Task: estimate the DFT (r2SCAN) result for dyscrasite (Ag3Sb) [Pmm2] (+1% (001) biaxial strain).
Answer: a-axis lattice constant 3.268 angstrom, cell parameter along the b axis 4.754 angstrom, c lattice constant 5.107 angstrom, mass per unit volume 9.321 g/cm³, average nearest-neighbor distance 2.927 angstrom and minimum first-shell coordination distance d_min of Sb 2.962 angstrom
Experimentally, Ag3Sb (Pmm2) has a = 2.979, b = 4.813, c = 5.215 Å (diffraction, on the paper's own axes). Experimentally, unstrained Ag3Sb (dyscrasite, Pmm2) has a density of 9.74 g/cm³.

Q: What does DFT (r2SCAN) give for HfPtGe2 [Pmn21] (+2% (001) biaxial strain)?
A: The a-axis lattice constant is 3.880 angstrom, the cell parameter along the b axis is 5.917 angstrom, the c lattice constant is 6.327 angstrom, the mass per unit volume is 11.86 g/cm³, the average nearest-neighbor distance is 2.626 angstrom and the minimum first-shell coordination distance d_min of Ge is 2.579 angstrom.

Q: What does PBE+U give for NaMn5O8 [Pmna]?
A: The a-axis lattice constant is 6.152 angstrom, the cell parameter along the b axis is 6.239 angstrom and the c lattice constant is 8.408 angstrom.

Q: What does DFT (PBEsol) give for B1 rubidium chloride?
A: The a-axis lattice constant is 6.544 angstrom, the mass per unit volume is 2.866 g/cm³ and the average nearest-neighbor distance is 3.272 angstrom.
Experimentally, it has a = 6.54 Å and a density of 2.8 g/cm³ (cubic, given as specific gravity).

Task: estimate the DFT (PBEsol) result for Sn7C4Ge3 [R3m] (at a pressure of 3 GPa).
Answer: a-axis lattice constant 3.434 angstrom, c lattice constant 81.02 angstrom, mass per unit volume 6.603 g/cm³, average nearest-neighbor distance 2.323 angstrom and first-shell ⟨d⟩ at the Sn site 2.300 angstrom

Q: What does DFT (PBEsol) give for calcium lanthanum sulfide [I-42d] (-2% (001) biaxial strain)?
A: The a-axis lattice constant is 8.376 angstrom, the c lattice constant is 8.713 angstrom, the mass per unit volume is 4.848 g/cm³, the average nearest-neighbor distance is 2.811 angstrom, the minimum first-shell coordination distance d_min of La is 2.842 angstrom and the distance from La to its farthest first-shell neighbor is 3.016 angstrom.
In the lab, unstrained CaLa2S4 (Th3P4 type, I-43d) shows a density of 4.48 g/cm³ (direct density measurement).

Q: What does DFT (PBEsol) give for perovskite RbMnF3 [Pm-3m]?
A: The a-axis lattice constant is 4.208 angstrom, the mass per unit volume is 4.399 g/cm³ and the average nearest-neighbor distance is 2.278 angstrom.
When it is measured, a = 4.23 Å (295 K, approximate value) and the density is 4.32 g/cm³ (perovskite).

Task: estimate the rev-vdW-DF2 result for Zr2TiMoS8 [P2/m] (-1% uniaxial strain along [100]).
Answer: a-axis lattice constant 5.959 angstrom, cell parameter along the b axis 3.471 angstrom, c lattice constant 11.52 angstrom, mass per unit volume 4.061 g/cm³, average nearest-neighbor distance 2.460 angstrom and minimum first-shell coordination distance d_min of Mo 2.455 angstrom

Task: estimate the DFT (PBE) result for Ti4WC5 [R-3m] (+0.8% biaxial strain in the (0001) plane).
Answer: a-axis lattice constant 3.090 angstrom, c lattice constant 37.54 angstrom, mass per unit volume 6.989 g/cm³, average nearest-neighbor distance 2.172 angstrom, minimum first-shell coordination distance d_min of W 2.180 angstrom and distance from W to its farthest first-shell neighbor 2.180 angstrom

Q: What does DFT (PBE) give for Fe4Co [Fmmm] (+2% uniaxial strain along [010])?
A: The a-axis lattice constant is 2.814 angstrom, the cell parameter along the b axis is 4.100 angstrom, the c lattice constant is 20.09 angstrom, the mass per unit volume is 8.089 g/cm³, the average nearest-neighbor distance is 2.448 angstrom and the minimum first-shell coordination distance d_min of Co is 2.440 angstrom.

Task: estimate the r2SCAN+D3(BJ) result for NbW3S8 [Pmm2] (+2.4% (010) biaxial strain).
Answer: a-axis lattice constant 3.288 angstrom, cell parameter along the b axis 12.16 angstrom, c lattice constant 5.700 angstrom, mass per unit volume 6.564 g/cm³, average nearest-neighbor distance 2.427 angstrom and minimum first-shell coordination distance d_min of S 2.410 angstrom

Q: What does DFT (PBEsol) give for MgLuIn3Ga3 [P-4m2]?
A: The a-axis lattice constant is 4.413 angstrom, the c lattice constant is 8.500 angstrom, the mass per unit volume is 7.553 g/cm³ and the average nearest-neighbor distance is 3.021 angstrom.

Task: estimate the DFT (r2SCAN) result for Mg2CdZn2O5 [R3m] (uniaxial strain ε = +1.5% along [0001]).
Answer: a-axis lattice constant 3.263 angstrom, c lattice constant 41.42 angstrom, mass per unit volume 4.849 g/cm³, average nearest-neighbor distance 1.990 angstrom, minimum first-shell coordination distance d_min of O 1.952 angstrom and distance from O to its farthest first-shell neighbor 2.221 angstrom

Task: estimate the rev-vdW-DF2 result for W2Mo2SeTe7 [Pm].
Answer: a-axis lattice constant 6.070 angstrom, cell parameter along the b axis 3.508 angstrom, c lattice constant 14.00 angstrom, mass per unit volume 8.532 g/cm³, average nearest-neighbor distance 2.686 angstrom and interaxial angle β in the conventional cell 90.07 deg

Task: estimate the DFT (PBE) result for TaRuRhCo [Pmmm] (at 2.5 GPa).
Answer: a-axis lattice constant 3.764 angstrom, cell parameter along the b axis 3.806 angstrom, c lattice constant 3.847 angstrom, mass per unit volume 13.37 g/cm³, average nearest-neighbor distance 2.677 angstrom and minimum first-shell coordination distance d_min of Ta 2.677 angstrom

Q: What does DFT (r2SCAN) give for ZrSi2O6 [C222] (+1.2% (001) biaxial strain)?
A: The a-axis lattice constant is 5.227 angstrom, the cell parameter along the b axis is 10.03 angstrom, the c lattice constant is 5.904 angstrom, the mass per unit volume is 2.610 g/cm³, the average nearest-neighbor distance is 1.656 angstrom and the minimum first-shell coordination distance d_min of Zr is 1.956 angstrom.

Q: What does rev-vdW-DF2 give for NbSi3C2Ge2 [P3m1] (at a pressure of 6 GPa)?
A: The a-axis lattice constant is 2.978 angstrom, the c lattice constant is 14.78 angstrom, the mass per unit volume is 5.067 g/cm³, the average nearest-neighbor distance is 2.118 angstrom and the first-shell ⟨d⟩ at the Nb site is 2.100 angstrom.

Q: What does DFT (LDA) give for Ta2MoN3 [P-6m2] (at a pressure of 4 GPa)?
A: The a-axis lattice constant is 2.876 angstrom, the c lattice constant is 8.431 angstrom, the mass per unit volume is 13.74 g/cm³, the average nearest-neighbor distance is 2.171 angstrom and the average distance from the Mo site to its 6 nearest neighbors is 2.164 angstrom.

Q: What does DFT (LDA) give for CaMn2SbBi [P3m1] (uniaxial strain ε = +1.6% along [11-20])?
A: The a-axis lattice constant is 4.240 angstrom, the c lattice constant is 7.475 angstrom, the mass per unit volume is 6.788 g/cm³, the average nearest-neighbor distance is 2.665 angstrom, the minimum first-shell coordination distance d_min of Ca is 3.087 angstrom and the distance from Ca to its farthest first-shell neighbor is 3.158 angstrom.

Q: What does DFT (r2SCAN) give for TaNbAl6 [C2/m] (uniaxial strain ε = +0.8% along [001])?
A: The a-axis lattice constant is 14.31 angstrom, the cell parameter along the b axis is 3.827 angstrom, the c lattice constant is 9.430 angstrom, the mass per unit volume is 5.742 g/cm³, the average nearest-neighbor distance is 2.707 angstrom and the minimum first-shell coordination distance d_min of Ta is 2.711 angstrom.

Task: estimate the DFT (r2SCAN) result for YScAlN3 [Imm2].
Answer: a-axis lattice constant 3.152 angstrom, cell parameter along the b axis 4.659 angstrom, c lattice constant 9.499 angstrom, mass per unit volume 4.830 g/cm³, average nearest-neighbor distance 2.157 angstrom and minimum first-shell coordination distance d_min of Sc 2.151 angstrom

Q: What does DFT (PBEsol) give for Sc4AlGaN6 [C2/m] (+1.6% (001) biaxial strain)?
A: The a-axis lattice constant is 5.493 angstrom, the cell parameter along the b axis is 9.318 angstrom, the c lattice constant is 5.385 angstrom, the mass per unit volume is 4.654 g/cm³, the average nearest-neighbor distance is 2.150 angstrom and the minimum first-shell coordination distance d_min of N is 2.127 angstrom.

Task: estimate the DFT (PBEsol) result for Co3Ni3Sb2 [P4mm].
Answer: a-axis lattice constant 3.663 angstrom, c lattice constant 7.306 angstrom, mass per unit volume 10.10 g/cm³ and average nearest-neighbor distance 2.574 angstrom

Q: What does PBE+U give for Ca2VOF6 [Cc]?
A: The a-axis lattice constant is 11.30 angstrom, the cell parameter along the b axis is 8.736 angstrom, the c lattice constant is 6.971 angstrom and the interaxial angle β in the conventional cell is 123.3 deg.